Simulation summary

According to HSE06@PBE, niobium on the tantalum site in Ta$_2$O$_5$ [Pbam, orthorhombic] (1 out of 8) has a calculated widest band gap in the vicinity of the Fermi level of 4.762 eV and a calculated occupied-unoccupied gap of 4.762 eV. When undoped Ta2O5 (Amm2) is measured, the band gap is 4.0 eV (powder, diffuse reflectance).
According to DFT-LDA, a (1 1 0)-oriented chalcopyrite-type ZnSnSb$_2$ surface (film thickness 6.6 Å) has a specific surface energy of 0.6 J/m2.